Calculated properties

| compound | space group | case | lab value | functional | remark | result |
|---|---|---|---|---|---|---|
| Sn₆Cr₆Ti | Cmmm | - | - | PBE | - | maximum local spin moment 2.150 μ_B |
| NiCoPAs | Pmm2 | under 8 GPa | - | PBEsol | - | electronic DOS in a window of about ±0.2 eV centered on the Fermi energy 0.556 states/eV per atom |
| MoRe | R-3m | at 16 GPa | - | r2SCAN | - | electronic DOS in a window of about ±0.2 eV centered on the Fermi energy 0.789 states/eV per atom; Fermi velocity averaged over the Fermi surface 7.054 10⁵ m/s |
| AgGaO2 | R3m | - | - | SCAN | doubtful: it includes the strain energy of another functional's geometry | energy difference ΔE with respect to the I-42d phase -22.67 meV atom⁻¹ |
| In6Se7 | P21/m | - | In6Se7 (P21): volume 25.55 Å³/atom (diffraction) | PBEsol | - | cell volume per atom 25 Å³/atom |
| Ru₄GeP | P4mm | - | - | PET-OMat-S (machine-learned potential) | - | Hill shear modulus 86.21 GPa; E_Hill 229.3 GPa; elastic tensor component C11 320.9 GPa; elastic tensor component C12 143.5 GPa; elastic tensor component C13 161.3 GPa; elastic tensor component C33 491.4 GPa |
| MoSnS₄ | P-6m2 | under 0.5 GPa | - | r²SCAN+D3(BJ)-ATM | - | cell volume per atom 20 Å³/atom |
| rock-salt PbTe | Fm-3m | - | band gap 0.29 eV (cubic, 300 K) | optB88-vdW | - | calculated bandgap energy 0.8 eV |
| HgZnCd₄Mg₂Te₈ | Imm2 | (001) plane strained biaxially by +2% | - | CHGNet 0.3.0 (machine-learned potential) | - | cell volume per atom 35 Å³/atom |
| CdBa₂GeO₅ | Pmm2 | under 6 GPa | - | PBE | - | electronic DOS in a window of about ±0.2 eV centered on the Fermi energy 0.157 states/eV per atom |
| VHfN₂ | Imm2 | using the NbVN₂ cell parameters | - | r2SCAN | - | calculated bandgap energy 0.0 eV |
| Al₄GaSb₅ | Cm | +2.4% (100) biaxial strain, out-of-plane dimension fixed | - | LDA | - | harmonic average of the effective mass of holes over crystal directions 0.083 m₀ |
| Al₂InPAs₂ | Imm2 | +2.4% (010) biaxial strain, out-of-plane dimension fixed | - | PBE | - | energy difference ΔE with respect to the unstrained lattice 13.00 meV atom⁻¹; average in-plane normal stress (+ tensile, − compressive) 3.401 GPa |
| iron monosulfide (FeS) | Pnma | - | - | PW91 | - | electronic DOS in a window of about ±0.2 eV centered on the Fermi energy 0.696 states/eV per atom |
| AlInAsSb | R3m | - | - | PET-MAD-S 1.6 (machine-learned potential) | - | E_form -0.3 eV atom⁻¹ |
| GeMoP2F4 | Amm2 | - | - | PBE+D3(BJ) | - | density 3.227 g/cm^3; average distance from each atom to its closest neighbor 1.917 angstrom; unit cell dimension a 5.407 angstrom; average distance from the P site to its 2 nearest neighbors 2.210 angstrom |